Computed values

DFT (PBEsol) predicts that Ca3SiSe (Imma) (-3% biaxial strain in the (001) plane) (remark: without LO-TO splitting) has a highest Γ-point phonon frequency of 301 cm-1. Experiment gives LiC6 (P6/mmm) a highest zone-centre phonon of 1595 cm⁻¹ (Raman). GFN1-xTB (tight binding) predicts that LiC6 (P6/mmm) (remark: without LO-TO splitting) has a highest Γ-point phonon frequency of 1396 cm-1. optB88-vdW predicts that AgCu (Pm-3m) (remark: without LO-TO splitting) has a highest Γ-point phonon frequency of 188 cm-1. PET-OMAD-S (machine-learned potential) predicts that SnSi5 (Imm2) (-3% biaxial strain in the (001) plane, other dimensions held) (remark: without LO-TO splitting) has a highest Γ-point phonon frequency of 526 cm-1. DFT (PBEsol) gives SnSiC2 (P-4m2) (-0.5% biaxial strain in the (100) plane) (remark: without LO-TO splitting) a highest Γ-point phonon frequency of 712 cm-1. MACE-MPA-0 (machine-learned potential) predicts that LaPTe3 (P21/m) (remark: doubtful: it relaxed to a cell whose proportions differ from the given one's by over 8%; without LO-TO splitting) has a highest Γ-point phonon frequency of 269 cm-1. When PbTe (rocksalt, Fm-3m) is measured, the highest zone-centre phonon is 25.81 cm⁻¹ (single crystal, 100 K, inelastic neutron scattering). DFT (PBE) predicts that zincblende PbTe (F-43m) (remark: without LO-TO splitting) has a highest Γ-point phonon frequency of 100 cm-1. Experiment gives InYO3 (P63cm) a highest zone-centre phonon of 611 cm⁻¹ (powder, 295 K, Raman). DFT (PBEsol) predicts that InYO3 (P3m1) (remark: without LO-TO splitting) has a highest Γ-point phonon frequency of 501 cm-1. r2SCAN+rVV10 predicts that InTe (P63/mmc) (remark: without LO-TO splitting) has a highest Γ-point phonon frequency of 206 cm-1. SevenNet-l3i5+D3(BJ) (machine-learned potential) predicts that HfSnS2Se2 (P3m1) (-0.75% uniaxial strain along [11-20]) (remark: without LO-TO splitting) has a highest Γ-point phonon frequency of 316 cm-1. MACE-MPA-0+D3(BJ) (machine-learned potential) predicts that AlBN2 (P-6m2) (remark: without LO-TO splitting) has a highest Γ-point phonon frequency of 1249 cm-1. PET-OMat-S (machine-learned potential) gives Li4SrCTe (R3m) (at 3 GPa) (remark: without LO-TO splitting) a highest Γ-point phonon frequency of 530 cm-1. DFT (PBEsol) predicts that WO3 (Pm-3m) (+2% uniaxial strain along [001], other dimensions held) (remark: without LO-TO splitting) has a highest Γ-point phonon frequency of 573 cm-1. In the lab, CsBr (Pm-3m) at ambient pressure shows a highest zone-centre phonon of 76.39 cm⁻¹ (measured phonon dispersion). PET-MAD-S 1.6 (machine-learned potential) gives CsCl-type CsBr (Pm-3m) (at 1.5 GPa) (remark: without LO-TO splitting) a highest Γ-point phonon frequency of 88 cm-1. DFT (PBE) predicts that 2H-CuScO2 (+1.6% biaxial strain in the (0001) plane) (remark: without LO-TO splitting) has a highest Γ-point phonon frequency of 708 cm-1. When Si0.5Ge0.5 (diamond-type random alloy, Fd-3m) is measured, the highest zone-centre phonon is 490 cm⁻¹ (film, 300 K, Raman scattering). DFT (PBEsol) gives zincblende SiGe (F-43m) (-1% uniaxial strain along [111]) (remark: without LO-TO splitting) a highest Γ-point phonon frequency of 415 cm-1. In experiments on unstrained ZnF2 (rutile, P42/mnm), the highest zone-centre phonon is 522 cm⁻¹ (single crystal, B2g, Raman). PET-OMAD-S (machine-learned potential) predicts that rutile ZnF2 (+1.6% biaxial strain in the (001) plane) (remark: without LO-TO splitting) has a highest Γ-point phonon frequency of 486 cm-1. PET-OMat-S (machine-learned potential) predicts that Fe2LuB2C (I4/mmm) (remark: without LO-TO splitting) has a highest Γ-point phonon frequency of 1282 cm-1. DFT (PBEsol) predicts that NbTaC2 (Pmm2) (remark: without LO-TO splitting) has a highest Γ-point phonon frequency of 568 cm-1. DFT (PBE) gives ZrCe2O6 (I4/mmm) (remark: without LO-TO splitting) a highest Γ-point phonon frequency of 595 cm-1. Experimentally, InN (F-43m) has a highest zone-centre phonon of 457 cm⁻¹ (film, Raman scattering). DFT (PBE) predicts that InN (remark: without LO-TO splitting) has a highest Γ-point phonon frequency of 543 cm-1. DFT (PBE) gives Y2O2Se (P-3m1) (remark: without LO-TO splitting) a highest Γ-point phonon frequency of 445 cm-1. DFT-LDA predicts that Al5P3As2 (I-4m2) (remark: without LO-TO splitting) has a highest Γ-point phonon frequency of 468 cm-1. Measurements on CdO (rocksalt, Fm-3m) find a highest zone-centre phonon of 262 cm⁻¹ (infrared measurements). DFT-LDA predicts that CdO (P42/mnm) (remark: without LO-TO splitting) has a highest Γ-point phonon frequency of 505 cm-1.